First-principles data

Within GGA-PBE, an antimony-for-zinc substitution in rhombohedral ZnSnO₃ (zinc metastannate) (#161) (site fraction 1/8) is found to have a lattice parameter a of 5.429 angstrom, a cell length c of 14.31 angstrom, a mean distance between the dopant and its 3 nearest neighbours of 2.257 angstrom and a relative change in volume per atom of 3.606 %.

Within HSE06@PBE, a (010)-oriented monoclinic ordered Ge₀.₅Si₀.₅O₂ surface (#9) (slab thickness = 8.9 Å) is found to have a CBM depth below vacuum of 3.85 eV.

Cl substituting for N in rock-salt ThN (Fm-3m) (1 in 16) was studied in r²SCAN (remark: doubtful), where its energy of substitution equals 1.45 eV.

A neutral gallium vacancy in hexagonal ordered In₀.₅Ga₀.₅S (#187) (32-atom host supercell) was studied in LDA (remark: doubtful), where its net μ_spin per cell equals 0.035 μ_B and its maximum spin magnetic moment on a single atom equals 0.003 μ_B.

Within GGA-PBEsol, a (010)-oriented orthorhombic Ge₂PtZr surface (#31) (slab thickness = 12.5 Å) (remark: doubtful: it includes the strain energy of another functional's geometry) is found to have a surface energy σ of 1.32 J/m2.

Within RPBE, a (001)-oriented rock salt hafnium carbide surface (#225) (slab thickness = 18.6 Å) is found to have a work function φ of 3.97 eV. Measurements on HfC (Fm-3m) find a work function of 4.63 eV.

A neutral gallium vacancy (site 5 of 5) in trigonal AlGa₅N₃P₃ (#156) (48-atom cell, μi = μi(pure element)) was studied in MACE-MPA-0+D3(BJ) (machine-learned potential), where its energy of formation equals 3.66 eV.

A neutral carbon vacancy (site 1 of 8) in rhombohedral C₄Si (#160) (supercell of 40 atoms, under silicon-rich conditions) was studied in PBE+D3 (remark: doubtful: it includes the strain energy of another functional's geometry), where its energy of formation equals 4.06 eV.

Within GGA-PBE, a neutral Nb vacancy in MoNbN2 (P-6m2) (36-atom cell, from the pure elements) is found to have an energy of formation of 0.30 eV.

Within GGA-PBE, C substituting for P in Al2NP (R3m) (1 in 7) (remark: doubtful: the moment doesn't fit the electron count, so bands are partly filled on this k-mesh) is found to have a calculated energy gap between occupied and unoccupied states of 0.000 eV.

tetragonal CoMnTi₂ (#123) was studied in GGA-PBE (remark: doubtful: it includes the strain energy of another functional's geometry), where its E_f equals -0.36 eV per atom.

Within r²SCAN, orthorhombic B₂Fe₂MnNi (#42) is found to have a lattice parameter a of 4.233 angstrom, a b of 7.225 angstrom and a cell length c of 7.228 angstrom.

A nanosheet of rhombohedral bismuth selenide (#166) (N = 2 layers) was studied in PBE+D3(BJ), where its mean nearest-neighbour (NN) spacing equals 2.900 angstrom, its thickness between the outermost atoms equals 16.55 angstrom and its mean interlayer spacing ⟨d⟩ equals 9.530 angstrom.

Within GGA-PBEsol, a germanium-for-indium substitution (site 1 of 2) in rhombohedral AlIn₂O₆Sc (#146) (dopant: Ge, 12.5%) is found to have a lattice parameter a of 5.255 angstrom, a cell length c of 14.09 angstrom, a mean distance between the dopant and its 6 nearest neighbours of 2.173 angstrom and a relative change in volume per atom of -0.370 %.

A silver-for-copper substitution in rhombohedral CuO₃Os (#167) (site fraction 1/8) was studied in PET-OMAD-S (machine-learned potential), where its energy of substitution equals 1.02 eV.

Within GGA-PBE, AgCuSn (I4/mmm) is found to have a calculated Eg of 0.00 eV.

a (010)-oriented monoclinic Ce₂Cu₃Zn surface (#8) (slab thickness = 8.8 Å) was studied in MACE-MPA-0 (machine-learned potential), where its surface energy σ equals 1.10 J/m2.

trigonal Mo₂N₆Ta₃W (#143) was studied in GGA-PBE, where its calculated Eg equals 0.00 eV.

Within GGA-PBE, monoclinic O₈Ta₃Ti (#10) is found to have a near-Fermi-level density of states (DOS, window half-width ≈ 0.4 eV) of 0.440 states/eV per atom, a degree of spin polarisation around EF of 15.33 % and a maximum spin magnetic moment on a single atom of 0.339 μ_B.

SnGeSi10 (Cm) was studied in GFN1-xTB (tight binding), where its atomic volume equals 22.8 A^3/atom.

A (0001)-oriented surface of rhombohedral In (indium) (#166) (slab thickness = 14.2 Å) was studied in GGA-PBEsol, where its near-Fermi-level density of states (DOS, window half-width ≈ 0.2 eV) equals 0.498 states/eV per atom.

A nanosheet of monoclinic ordered In₀.₇₅Ga₀.₂₅Se (#8) (N = 2 layers) was studied in LDA (remark: doubtful), where its VBM depth below vacuum equals 5.73 eV.

Within r2SCAN+rVV10, a nanosheet of 10H-lead iodide (#156) (N = 3 layers) is found to have a CBM depth below vacuum of 3.82 eV.

The (11-20) surface of SnSiGe2 (P3m1) (4.1 Å film, hydrogen-capped) was studied in optB88-vdW, where its CBM depth below vacuum equals 2.88 eV.

An osmium-for-ruthenium substitution in hexagonal LiNRu (#186) ((0001) biaxial strain ε∥ = +1.6% (ordered-cell indexing), 1 of 8 sublattice sites) was studied in GGA-PBEsol, where its lattice parameter a equals 3.212 angstrom, its cell length c equals 8.458 angstrom, its mean distance between the dopant and its 3 nearest neighbours equals 1.898 angstrom and its relative change in volume per atom equals 0.221 %.

A neutral Cu interstitial in Sn3SiGe4 (P-43m) (32-atom cell) was studied in GGA-PBE, where its near-Fermi-level density of states (DOS, window half-width ≈ 0.4 eV) equals 0.150 states/eV per atom.

Neutral antisite sulfur on the selenium sublattice in a sheet of SSeTi (36-atom host supercell) was studied in HSE, where its calculated energy gap between occupied and unoccupied states equals 0.019 eV.

Within GGA-PBEsol, rhombohedral CrO₃V (#161) (remark: not the ground state) is found to have an E_f of -2.13 eV per atom.

A (001)-cut slab of ZrO₂ (zirconia) (ca. 8 Å thick, outermost oxygen exchanged for sulfur) was studied in SCAN, where its calculated Eg equals 1.82 eV.

Within HSE06@PBE, a (11-20)-oriented rhombohedral AlCInTe surface (#160) (slab thickness = 5.8 Å) is found to have a VBM depth below vacuum of 5.15 eV.

Al4Sb3P (P-43m) was studied in GGA-PBEsol, where its refractive index difference ne − no equals 0.000.

Within GGA-PBE, trigonal HgN₂Si (#156) (remark: doubtful) is found to have a near-Fermi-level density of states (DOS, window half-width ≈ 0.2 eV) of 0.088 states/eV per atom.